Computed values

C$_{18}$H$_{20}$MnN$_{4}$O$_{8}$ (P$\bar{1}$) / r2SCAN+rVV10 (remark: without LO-TO splitting) / highest optical phonon frequency at Γ: 3407 cm-1
LiTbO$_{2}$ (Pnma) / DFT-r2SCAN (remark: without LO-TO splitting) / highest optical phonon frequency at Γ: 677 cm-1
Ga$_{2}$TeSe$_{2}$ (I4$_{1}$md) / r2SCAN+rVV10 (remark: without LO-TO splitting) / highest optical phonon frequency at Γ: 288 cm-1
LaGaIrO6 (P-31c) / DFT-r2SCAN (remark: without LO-TO splitting) / highest optical phonon frequency at Γ: 737 cm-1
Co$_{2}$GeS$_{4}$ (Fd$\bar{3}$m) / DFT-r2SCAN (remark: without LO-TO splitting) / highest optical phonon frequency at Γ: 340 cm-1
Bi$_{2}$WO$_{6}$ (C2/m) / DFT-r2SCAN (remark: has imaginary modes; without LO-TO splitting) / highest optical phonon frequency at Γ: 891 cm-1; vs measured: Bi2WO6 (orthorhombic Aurivillius, Pca21): highest zone-centre phonon 816 cm⁻¹ (powder, 300 K, Raman)
Dy$_{2}$NiMnO$_{6}$ (P2$_{1}$/c) / r2SCAN+U (remark: without LO-TO splitting) / highest optical phonon frequency at Γ: 650 cm-1
Sb$_{2}$SeS$_{2}$ (C2/m) / r2SCAN+rVV10 (remark: without LO-TO splitting) / highest optical phonon frequency at Γ: 315 cm-1
Ba$_{3}$InSe$_{4}$Cl (I4/mcm) / r2SCAN+rVV10 (remark: without LO-TO splitting) / highest optical phonon frequency at Γ: 243 cm-1
ReBr$_{3}$ (R$\bar{3}$m) / r2SCAN+rVV10 (remark: without LO-TO splitting) / highest optical phonon frequency at Γ: 277 cm-1
K3GdV2O8 (P21/m) / DFT-r2SCAN (remark: without LO-TO splitting) / highest optical phonon frequency at Γ: 925 cm-1
SrCu$_{2}$O$_{2}$ (I4$_{1}$/amd) / DFT-r2SCAN (remark: without LO-TO splitting) / highest optical phonon frequency at Γ: 609 cm-1
Ca$_{3}$V$_{2}$Si$_{3}$O$_{12}$ (P$\bar{1}$) / r2SCAN+U (remark: without LO-TO splitting) / highest optical phonon frequency at Γ: 999 cm-1
Zr$_{2}$Pt$_{2}$AlSb (I$\bar{4}$2d) / DFT-r2SCAN (remark: without LO-TO splitting) / highest optical phonon frequency at Γ: 307 cm-1
CuF$_{3}$ (P6$_{3}$22) / DFT-r2SCAN (remark: without LO-TO splitting) / highest optical phonon frequency at Γ: 531 cm-1
SrSiN$_{2}$ (P2$_{1}$/c) / DFT-r2SCAN (remark: without LO-TO splitting) / highest optical phonon frequency at Γ: 1087 cm-1